At the DFT (r2SCAN) level, ScAlSiO5 in P2_1/c shows a calculated band gap of 5.17 eV.
According to DFT (PBEsol), YCo3Al2 in P6/mmm has a density of 6.19 g/cm³ and a states at Fermi level of 0.86 per eV per atom.
According to DFT (PBEsol), CuAl in P2_13 has a net magnetic moment of 0.00 μB/atom.
At the r2SCAN+U level, Fe3AlO6 in Ia-3 shows a density of 4.81 g/cm³ and an energy above competing phases of 48 meV/atom.
At the r2SCAN+U level, La2VO5 in P212121 shows a density of 6.44 g/cm³ and an energy above competing phases of 59 meV/atom.
At the DFT (r2SCAN) level, YNbO3 in Pnma shows a largest atomic moment of 0.68 μB, a magnetisation of 0.00 T and a lead of parallel spins over the best other order of -120 meV per magnetic atom.
As measured, Ca2SiO4 (P21/c) has a bulk modulus of 103 GPa (powder). At the DFT (r2SCAN) level, Ca2SiO4 in I-42d shows a bulk modulus of 97 GPa.
Measurements on MnO2 (rutile, P42/mnm) find an ordered moment of 2.34 μB (for Mn, neutron scattering). According to r2SCAN+U, MnO2 in Pbcn has a largest atomic moment of 2.51 μB, a magnetisation of 0.00 T and a lead of parallel spins over the best other order of -13 meV per magnetic atom.